Computed values

With PET-OMat-S (machine-learned potential), we obtain for Li5SbO5 (C2/m) a volume of 10.0 Å³ per atom. Measurements on it find a volume of 9.64 Å³/atom (diffraction). Calculations on LaFePtGe2 (I-4m2, tetragonal) with DFT (PBE) yield a magnetic moment of 0.47 μB per atom. Calculations on CdMgHg2STe3 (Aem2, orthorhombic) with HSE06 hybrid DFT (remark: doubtful: it includes the strain energy of another functional's geometry) yield an energy relative to the Pm order of -0.269 meV/atom. With r2SCAN meta-GGA, we obtain for Li8WO6 (R-3) (remark: doubtful: it includes the strain energy of another functional's geometry) a formation energy of -1.98 eV per atom. With DFT (PBEsol), we obtain for LiNiO2 (P4/mmm, tetragonal) a magnetic moment of 0.00 μB per atom. Calculations on MgZnO2 (P3m1) (at 10 GPa) with DFT (PBE) yield a lattice constant a of 3.207 Å, a lattice constant c of 10.26 Å, a density of 4.420 g/cm³, a mean distance to the nearest neighbour of 1.948 Å, a shortest distance from O to its first shell of neighbours of 1.937 Å and a longest distance from O to its first shell of neighbours of 1.968 Å. Calculations on In3Ag5O4 (Cmmm, orthorhombic) with MACE-MPA-0 (machine-learned potential) (remark: doubtful: it relaxed to a cell whose proportions differ from the given one's by over 8%) yield a volume of 17.5 Å³ per atom. With r2SCAN meta-GGA, we obtain for rutile TiO2 (P42/mnm, tetragonal) (remark: doubtful) an electron effective mass of 0.93 electron masses. Experimentally, TiO2 (anatase, I41/amd) has an electron mass of 1 m_e (approximate). Calculations on Cu4S2TeSe (P-6m2, hexagonal) with DFT (PBEsol) yield a density of states within about 0.2 eV of the Fermi level of 0.688 states/eV per atom. Calculations on Au2GaAl3 (Pmmm, orthorhombic) (P = 3 GPa) with WC yield a density of states within about 0.2 eV of the Fermi level of 0.382 states/eV per atom. With r2SCAN meta-GGA, we obtain for LaTiO2S (P4/mmm, tetragonal) (P = 12 GPa) a density of states within about 0.2 eV of the Fermi level of 0.335 states/eV per atom. Calculations on PtNi3Al4 (P4/mmm, tetragonal) ((001) plane strained biaxially by +2.4%) with DFT (PBE) yield a density of states at the Fermi level of 0.395 states/eV per atom and a mean in-plane stress, positive in tension of 1.705 GPa.